{"compound": "TbMnO3", "space_group": "Pnma", "system": "on the r2SCAN+U structure", "method": "HSE06", "remark": "on the structure from r²SCAN+U", "clamped-ion dielectric permittivity ε(∞)": 4.96, "experiment": "electronic permittivity 5.5 (orthorhombic perovskite, single crystal, along b, fit to infrared reflectivity)"}
{"compound": "HfAu3", "space_group": "Pmmn", "method": "BLYP", "mean atomic volume [Å³/atom]": 19.6}
{"compound": "GdIn3", "space_group": "Pm-3m", "method": "LAK", "remark": "in its own antiferromagnetic order", "magnetic moment per atom [μB/atom]": 0.00}
{"compound": "CrBr3", "space_group": "R-3", "method": "LDA", "remark": "the highest of several in any direction", "ωLO(Γ) [cm-1]": 311}
{"compound": "LiAlO2", "space_group": "P41212", "method": "r²SCAN0", "mean atomic volume [Å³/atom]": 10.2, "experiment": "volume 10.52 Å³/atom (diffraction)"}
{"compound": "CuAl2-type iron hemiboride", "method": "HSE06", "magnetic moment per atom [μB/atom]": 1.81, "experiment": "saturation moment per atom 1.27 μB (extrapolated to 0 K)"}
{"compound": "sursassite (Mn2Al3Si3O14H3)", "method": "vdW-DF-cx", "E_form [eV/atom]": -2.41}
{"compound": "tetragonal Ru2CeSi2", "space_group": "I4/mmm", "method": "rev-vdW-DF2", "mean atomic volume [Å³/atom]": 16.9, "experiment": "volume 17.15 Å³/atom (diffraction)"}
{"compound": "Sc3CrO6", "space_group": "R-3", "method": "r²SCAN0", "E_form [eV/atom]": -3.63}
{"compound": "monoclinic MnCoNiLi3O6", "space_group": "C2", "method": "LDA", "highest Γ-point phonon frequency including LO-TO splitting [cm-1]": 626}
{"compound": "cubic boron nitride", "space_group": "F-43m", "method": "HSE06", "cell length a [angstrom]": 3.596, "experiment": "a = 3.616 Å (zincblende, X-ray powder diffraction)"}
{"compound": "tetragonal AgZr2", "space_group": "I4/mmm", "method": "r²SCAN+rVV10", "cohesive energy [eV/atom]": 5.14}
{"compound": "wurtzite cadmium(II) sulfide", "space_group": "P6_3mc", "method": "revPBE", "remark": "of the electrons alone, at long wavelengths", "index of refraction": 2.44, "birefringence": 0.0150, "experiment": "refractive index 2.529 (wurtzite), size of the birefringence 0.023 (cadmium yellow pigment)"}
{"compound": "FeSi-type manganese silicide", "method": "r²SCAN0", "spin magnetic moment of Mn [μ_B]": 3.79, "experiment": "ordered moment 0.4 μB (B20, for Mn, approximate, helical ordered state)"}
{"compound": "rhombohedral indium(III) fluoride", "space_group": "R-3c", "method": "LAK", "cell length a [angstrom]": 5.208, "unit cell dimension c [angstrom]": 14.746, "experiment": "a = 5.419, c = 14.43 Å (VF3 type)"}
{"compound": "orthorhombic GaTb4SbS9", "space_group": "Aea2", "system": "at the r²SCAN equilibrium geometry", "method": "DD-RSH-CAM", "remark": "4f levels left out", "computed Eg^dir [eV]": 3.39, "experiment": "band gap 2.44 eV (orthorhombic)"}
{"compound": "KI", "space_group": "Fm-3m", "method": "PET-OMat, Reuss's bound at 300 K, on a structure that the potential relaxed and DFT didn't", "bulk elastic modulus [GPa]": 9, "experiment": "bulk modulus 12.4 GPa (NaCl type, mean cation polyhedral modulus, equals crystal's by symmetry)"}
{"compound": "α-sodium iridate", "method": "r²SCAN+D3", "remark": "in its own antiferromagnetic order", "magnetic moment per atom [μB/atom]": 0.00}
{"compound": "sillenite-type Bi12GeO20", "system": "at the r²SCAN equilibrium geometry", "method": "G0W0@r²SCAN, plus r²SCAN's shift by spin-orbit coupling", "computed energy band gap [eV]": 3.50, "experiment": "band gap 3.25 eV (optical)"}
{"compound": "chiolite Al3Na5F14", "method": "LDA", "mean atomic volume [Å³/atom]": 10.8, "experiment": "volume 11.63 Å³/atom (diffraction)"}
{"compound": "ScCo2", "space_group": "Fd-3m", "method": "r²SCANh", "mean atomic volume [Å³/atom]": 14.4, "experiment": "volume 13.63 Å³/atom (diffraction)"}
{"compound": "eitelite Na2MgC2O6", "method": "optB86b-vdW", "bulk elastic modulus [GPa]": 73, "experiment": "bulk modulus 68.6 GPa (single crystal, synchrotron single-crystal XRD in a diamond-anvil cell)"}
{"compound": "B27 iron monoboride", "system": "at the r²SCAN equilibrium geometry", "method": "RPA", "cohesive energy [eV/atom]": 5.15}
{"compound": "ferroelectric LiNbO3", "space_group": "R3c", "method": "BEEF-vdW", "C33 [GPa]": 205, "C44 [GPa]": 41.5, "C66 [GPa]": 58.4, "experiment": "C33 245 GPa (single crystal), C44 60.1 GPa (trigonal, single crystal, 293 K, ultrasonic), C66 75 GPa (single crystal)"}
{"compound": "rock-salt SmS", "space_group": "Fm-3m", "system": "4f electrons in the valence", "method": "PBE0", "spin magnetic moment of Sm [μ_B]": 5.87}
{"compound": "half-Heusler HfCoSb", "space_group": "F-43m", "method": "B3LYP", "mean atomic volume [Å³/atom]": 18.8}
{"compound": "B20 iron monosilicide", "method": "vdW-DF-cx", "E_form [eV/atom]": -0.57, "experiment": "formation enthalpy -78.6 kJ/mol, or -0.4073 eV/atom (298 K, calorimetry by Jounel et al.)"}
{"compound": "BaMn2Sb2", "space_group": "I4/mmm", "method": "PBE0", "E_form [eV/atom]": -0.81}
{"compound": "orthorhombic diarsenic pentoxide", "method": "HSEsol", "E_form [eV/atom]": -1.23, "experiment": "formation enthalpy -217.9 kcal/mol (291 K)"}
{"compound": "neodymium aluminum oxide perovskite", "space_group": "R-3c", "method": "LDA", "εs": 22.8, "experiment": "static permittivity 22.5"}
{"compound": "tetragonal AuSrSi3", "space_group": "I4mm", "method": "r²SCAN+rVV10", "cell length a [angstrom]": 4.406, "unit cell dimension c [angstrom]": 9.901, "experiment": "a = 4.409, c = 9.947 Å"}
{"compound": "kyawthuite (bismuth antimonate)", "method": "PBEsol", "E_form [eV/atom]": -1.43}